Simulation summary

Compound  Space group  Case  Functional  Result  experiment
Cr3C2  No. 127  -  rSCAN  DOS within ~0.2 eV of EF 0.870 states/eV per atom  -
CoNi3  P-6m2  +1% biaxial strain in the (0001) plane  r²SCAN  DOS within ~0.2 eV of EF 1.191 states/eV per atom; mean magnitude of the group velocity on the Fermi surface 2.958 10⁵ m/s; degree of spin polarisation around EF -76.27 %; largest atomic spin magnetic moment 2.002 Bohr magnetons; energy relative to the unstrained structure 3.129 meV per atom; avg. in-plane stress (+ = tension) 4.512 GPa  unstrained CoNi3 (alloy, Fm-3m): ordered moment = 1.9 μB (for Co, neutron diffuse scattering)
Ni5CuGa4  P4/mmm  -2.4% biaxial strain in the (001) plane  r²SCAN  DOS within ~0.2 eV of EF 0.452 states/eV per atom; avg. in-plane stress (+ = tension) -2.047 GPa  -
W6PtRh  No. 123  -  LDA  DOS within ~0.2 eV of EF 0.909 states/eV per atom  -
PtCu  No. 12  -  LDA  DOS within ~0.2 eV of EF 0.619 states/eV per atom; mean magnitude of the group velocity on the Fermi surface 4.106 10⁵ m/s  -
Fe6NO  No. 148  -  HSE06  DOS within ~0.2 eV of EF 0.309 states/eV per atom; degree of spin polarisation around EF -28.08 %; largest atomic spin magnetic moment 3.282 Bohr magnetons  -
Zr2PdMn3Al2  No. 156  +1.6% isotropic strain within the (10-10) plane  PBEsol  DOS within ~0.2 eV of EF 1.048 states/eV per atom; degree of spin polarisation around EF -31.12 %; largest atomic spin magnetic moment 3.038 Bohr magnetons; energy relative to the unstrained structure 3.785 meV per atom; avg. in-plane stress (+ = tension) 2.430 GPa  -
beta-CoGa  -  +2.4% [001] uniaxial strain  HSE06  DOS within ~0.2 eV of EF 0.319 states/eV per atom; mean magnitude of the group velocity on the Fermi surface 3.358 10⁵ m/s  -